First-principles data

GGA-PBEsol gives AlB3N2Sb2 [R3m] a cell volume per atom of 13.1 A^3/atom.

CHGNet 0.3.0 (machine-learned potential) predicts that ordered Mg0.5Cd0.5Cu2SiSe4 [#6] (+1% (001) biaxial strain) has a cell volume per atom of 22.9 A^3/atom.

LDA predicts that Al4C2Ge [#160] has a cell volume per atom of 14.1 A^3/atom.

GGA-PBEsol predicts that PbSiGe2 [#25] has a cell volume per atom of 26.0 A^3/atom.

When unstrained ZrSe3 (P21/m) is measured, the volume is 23.74 Å³/atom (diffraction). GFN1-xTB (tight binding) gives ZrSe3 [#11] (uniaxially strained by +1% along [010]) a cell volume per atom of 22.1 A^3/atom.

r²SCAN gives SnPbAg2O4 [#164] (P = 4 GPa) a cell volume per atom of 16.0 A^3/atom.

GGA-PBEsol predicts that ordered Co2Si0.75Ge0.25 [#6] (without spin polarization) has a cell volume per atom of 10.4 A^3/atom.

As measured, Cu2La (P6/mmm) has a volume of 20.76 Å³/atom (diffraction). r²SCAN gives Cu2La [#191] a cell volume per atom of 20.6 A^3/atom.

PET-OMAD-S (machine-learned potential) gives TiSi2O6 [#5] a cell volume per atom of 14.9 A^3/atom.

In the lab, unstrained AlAg (R-3m) shows a volume of 17.18 Å³/atom (diffraction). SCAN predicts that AlAg [#187] (+1.6% (0001) biaxial strain) has a cell volume per atom of 16.5 A^3/atom.

GGA-PBEsol predicts that AlCuAgPt [#47] (uniaxially strained by -1% along [010]) has a cell volume per atom of 14.2 A^3/atom.

Measurements on HgSr (Pm-3m) find a volume of 30.16 Å³/atom (diffraction). PBE+D3 gives HgSr [#221] a cell volume per atom of 31.0 A^3/atom.